tetragonal V8CP in No. 123, at 6 GPa by WC → computed energy band gap 0.00 eV
bcc Ca by PET-OMat-S (machine-learned potential) → total energy with respect to the face-centered cubic phase 21.18 meV/atom
tetragonal SnMgSeTe in No. 123, -0.75% axial strain in the [110] direction by PET-OMat-S (machine-learned potential) → volume 27.3 A^3/atom
cubic Cu2CoNi intermetallic in No. 225, at 6 GPa by DFT-PBEsol → electronic density of states near the Fermi level (within about 0.2 eV) 1.325 states/eV per atom, spin polarisation near the Fermi level -77.82 %, largest atomic spin magnetic moment 1.534 Bohr magnetons
hexagonal SiC in No. 187 by DFT-PBEsol → electronic density of states near the Fermi level (within about 0.2 eV) 0.290 states/eV per atom, average Fermi velocity 10.73 10⁵ m/s, E − E(P63mc) 1236 meV/atom
trigonal sodium palladium carbide Na2PdC2 in No. 164 by PET-OMAD-S (machine-learned potential) → Hill shear modulus 21.86 GPa, Hill Young's modulus E_H 57.07 GPa, c11 48.20 GPa, c12 21.73 GPa, c13 16.64 GPa, c33 365.4 GPa
tin chloride SnCl5, sheet by PET-OMAD-S (machine-learned potential) → formation energy from the elements -0.39 eV atom⁻¹
SnGe in F-43m by DFT-PBE → volume 29.9 A^3/atom
trigonal MnFePtNi9 intermetallic in No. 156, -2.4% equibiaxial strain in (0001) by DFT-PBEsol → volume 10.7 A^3/atom
orthorhombic tungsten molybdenum silicide WMo2Si6 in No. 21, -2.4% axial strain in the [001] direction by DFT-PBEsol → energy relative to the unstrained structure 9.710 meV/atom, axial stress under uniaxial loading (tensile positive) -9.829 GPa
C, sheet, +3% uniaxial strain along a shortest lattice vector, other dimensions held by GFN1-xTB (tight binding) (remark: without LO-TO splitting) → highest Γ-point phonon frequency 1425 cm⁻¹
molybdenum oxide MoO3, sheet by HSE06@PBE → conduction band minimum below the vacuum level 6.35 eV
tetragonal strontium zirconium indium nitride Sr3Zr3In2N2 in No. 115, -1.2% equibiaxial strain in (001) by PET-OMat-S (machine-learned potential) → volume 22.6 A^3/atom
cubic LiPdGa2 intermetallic in No. 225, +2.4% biaxial (001) strain at constant perpendicular cell length by DFT-r2SCAN → lowest Γ-point phonon frequency excluding acoustic modes (imaginary reported as negative) 121.7 cm⁻¹
cubic TiWCo4 intermetallic in No. 216 by MACE-MPA-0 (machine-learned potential) → K_0 209 GPa
trigonal zirconium tungsten nitride ZrW5N6 in No. 162 by DFT-r2SCAN → computed energy band gap 0.00 eV
rhombohedral ReSTe in No. 160 by optB88-vdW → electronic density of states near the Fermi level (within about 0.2 eV) 0.880 states/eV per atom, average Fermi velocity 2.609 10⁵ m/s
monoclinic CoPt3GeSi3 in No. 6 by DFT-PBE → electronic density of states near the Fermi level (within about 0.2 eV) 0.302 states/eV per atom
trigonal Si3H in No. 164 by GW (G₀W₀@PBEsol) → computed energy band gap 1.47 eV
cubic lanthanum manganese vanadium oxide La2MnVO6 in No. 225 by DFT-PBE (remark: not the ground state) → volume 12.0 A^3/atom
MgZnSe2 in Cm by SevenNet-0 (machine-learned potential) (remark: without LO-TO splitting) → highest Γ-point phonon frequency 277 cm⁻¹
Pt2Mo-type Ni2V, -0.5% equibiaxial strain in (100) by MS2 (remark: doubtful: the average over energy may be far from the value at the Fermi level itself, and can even change the other way) → electronic density of states near the Fermi level (within about 0.2 eV) 0.848 states/eV per atom
rock-salt ScN in No. 225, -1.5% equibiaxial strain in (001) by DFT-HSE06 → computed smallest direct gap 1.928 eV [observed: unstrained ScN (rock-salt, Fm-3m): smallest direct gap 2.1 eV]
Ru2PtAg in P3m1 by DFT-PBEsol → volume 14.5 A^3/atom
hexagonal sodium lithium niobium oxide Na2LiNbO4 in No. 187 by DFT-PBE (remark: doubtful) → electronic density of states near the Fermi level (within about 0.2 eV) 0.462 states/eV per atom
rhombohedral aluminum oxide Al2O3 in No. 148 by DFT-PBE → lattice parameter a 4.850 Å, lattice parameter c 13.57 Å, crystallographic density D_x 3.675 g/cc, mean nearest-neighbour (NN) spacing 1.865 Å [observed: Al2O3 (R-3c): density 3.96 g/cm³ (ceramic, sintered)]
GeSi2N4 in Imma, +0.8% biaxial strain in the (001) plane by SevenNet-0 (machine-learned potential) → energy relative to the unstrained structure 1.465 meV/atom, mean biaxial stress (tension positive) 3.204 GPa
trigonal VHf2CN2 in No. 156 by PET-OMAD-S (machine-learned potential) → Hill shear modulus 157.6 GPa, Hill Young's modulus E_H 390.6 GPa, c11 447.6 GPa, c12 138.6 GPa, c13 164.8 GPa, c33 412.9 GPa
orthorhombic Fe3Co3Ni2 intermetallic in No. 47 by PET-OMat-S (machine-learned potential) (remark: without LO-TO splitting) → highest Γ-point phonon frequency 285 cm⁻¹
orthorhombic PbSiGe2 in No. 25, +1.6% axial strain in the [100] direction by DFT-PBEsol → lattice parameter a 4.217 Å, b-axis lattice constant 4.182 Å, lattice parameter c 5.946 Å, crystallographic density D_x 6.026 g/cc, mean nearest-neighbour (NN) spacing 2.525 Å, shortest bond length from Si to its first coordination sphere 2.479 Å
monoclinic titanium iridium platinum silicide Ti2IrPtSi4 in No. 6, shear strain of +2.25% between the [010] and [100] directions by DFT-PBEsol → computed energy band gap 0.00 eV
kagome LuMn6Sn6 in P6/mmm, spins ferromagnetic by DFT (LDA) → electronic density of states near the Fermi level (within about 0.4 eV) 0.643 states/eV per atom, spin polarisation near the Fermi level -9.58 %, largest atomic spin magnetic moment 2.161 Bohr magnetons [observed: LuMn6Sn6 (P6/mmm): ordered moment 2.15 μB (for Mn, roughly, at 2 K, by neutron diffraction)]